formula & symmetry & case & lab value & functional & remark & highest optical phonon frequency at Γ [1/cm] \\
\hline
CaLaNb2O6 & R32 & - & - & SevenNet-l3i5 (machine-learned potential) & without LO-TO splitting & 545 \\
tetragonal silicon disulfide & I$\bar{4}$2d & - & SiS2 (bulk chain structure of edge-sharing tetrahedra, Ibam): highest zone-centre phonon 630 cm⁻¹ (Raman) & rev-vdW-DF2 & without LO-TO splitting & 531 \\
wurtzite indium antimonide & P6$_3$mc & (0001)-plane biaxial strain: -4.5%, cell clamped out of plane & unstrained InSb (F-43m): highest zone-centre phonon 179.5 cm⁻¹ (300 K, THz-TDS and far-FTIR reflectivity) & PBEsol & without LO-TO splitting & 196 \\
ZnCdO2 & P4/mmm & +3.6% uniaxial strain along [001], other dimensions held & - & PBEsol+U & without LO-TO splitting & 436 \\
BeCd$_3$SeTe$_3$ & Pmm2 & - & - & r2SCAN & without LO-TO splitting & 422 \\
Sr-Mg-La-In compound SrMgLaIn & P4mm & - & - & PET-MAD-S 1.6 (machine-learned potential) & without LO-TO splitting & 174 \\
cinnabar (mercury sulfide) & - & +1.6% biaxial strain parallel to (11$\bar{2}$0) & unstrained HgS (P3121): highest zone-centre phonon 342 cm⁻¹ (Raman and infrared spectroscopy) & HSE06+D3(BJ) & without LO-TO splitting & 353 \\
CsRbH$_2$I$_4$ & I422 & - & - & LDA & without LO-TO splitting & 1023 \\